Calculations on orthorhombic CaHo₂ZrN₄ (calcium holmium zirconium nitride) in Fmm2 with r²SCAN yield a cell volume per atom of 13.9 Å^3/atom.

Calculations on hollandite NaMn₄O₈ with r2SCAN+U yield a cell volume per atom of 10.7 Å^3/atom.

Calculations on monoclinic CoFeF₆ (cobalt iron fluoride) in P2/m with r2SCAN+U yield a cell volume per atom of 14.0 Å^3/atom.

Calculations on Ti2SiTe2 in R-3m with PBE yield a cell volume per atom of 23.0 Å^3/atom.

With HSEsol, we obtain for Na2GaAlTe4 in I-42m a cell volume per atom of 28.0 Å^3/atom.

Calculations on orthorhombic PdGeSe in Pca2₁ with r²SCAN yield a cell volume per atom of 18.7 Å^3/atom.

Calculations on PbU2O4Cl4 in P21/m with r2SCAN+rVV10 yield a cell volume per atom of 21.8 Å^3/atom.

Calculations on TaCoRhAl in F-43m with r²SCAN yield a cell volume per atom of 14.1 Å^3/atom.

With r2SCAN+U, we obtain for rhombohedral strontium manganese trioxide in R3̄m a cell volume per atom of 11.9 Å^3/atom. Experiment gives SrMnO3 (P63/mmc) a volume of 11.64 Å³/atom (diffraction).

With HSE06, we obtain for Ag2BaO2 in I41/amd a cell volume per atom of 18.8 Å^3/atom.

Calculations on tetragonal PdCr₂O₄ (palladium chromium oxide) in I4₁/amd with r2SCAN+U yield a cell volume per atom of 11.0 Å^3/atom.

With r²SCAN, we obtain for Hf2Co7 in C2/m (no spin) a cell volume per atom of 12.2 Å^3/atom.

Calculations on trigonal KFe₃SiO₇ in P312 with r²SCAN yield a cell volume per atom of 12.2 Å^3/atom.

Calculations on tetragonal ordered Mg₁.₅Hg₀.₅Au in P4/mmm with r²SCAN yield a cell volume per atom of 18.5 Å^3/atom.

Calculations on NaTbHf2O6 in Imm2 with r²SCAN yield a cell volume per atom of 12.8 Å^3/atom.

With r²SCAN, we obtain for Nowotny–Juza lithium zinc arsenide a cell volume per atom of 16.8 Å^3/atom.